DFT results

Task: estimate the r2SCAN result for KSnAs(10-10) (space group P63mc) (7.1 Å film).
Answer: valence band maximum below the vacuum level 3.2 eV

Q: What does HSE06 give for ordered Si1.5Ge0.5N2O (space group P1) (remark: doubtful: it includes the strain energy of another functional's geometry)?
A: The ΔH_mix relative to Si2N2O (Cmc21) and Ge2N2O (Cmc21) is 2.178 meV per atom.

Q: What does PBEsol give for a Ge atom occupying a Si lattice site in HgSiN2 (space group R3m) (1 in 7)?
A: The substitution energy is 1.7 eV.

Task: estimate the LDA result for a neutral C vacancy (next to 3 C and 1 Ge) in GeC7 (space group P-43m) (32-atom cell).
Answer: average outward displacement of the defect's nearest neighbors -0.085 angstrom and largest atomic shift in the host crystal 0.794 angstrom

Q: What does PBEsol give for the (10-10) surface of CoNi (space group R-3m) (3.5 Å film)?
A: The ⟨d_NN⟩ is 2.350 angstrom, the z_max − z_min of the slab's atomic positions is 2.625 angstrom and the shortest interatomic distance is 2.302 angstrom.

Task: estimate the r2SCAN result for In2PN (space group P-4m2).
Answer: bulk elastic modulus 94 GPa

Task: estimate the PBEsol result for orthorhombic IrSi.
Answer: lattice parameter a 5.538 angstrom, cell parameter along the b axis 3.211 angstrom, cell parameter along the c axis 6.287 angstrom, crystal density 13.09 g/cc, ⟨d_NN⟩ 2.410 angstrom and shortest interatomic distance 2.410 angstrom
Measurements on it find a = 5.558, b = 3.211, c = 6.273 Å (diffraction, on the paper's own axes) and a density of 13.1 g/cm³.

Task: estimate the PBE result for a (0001) film of La (about 9 Å thick).
Answer: electronic density of states near the Fermi level (within about 0.2 eV) 2.100 states/eV per atom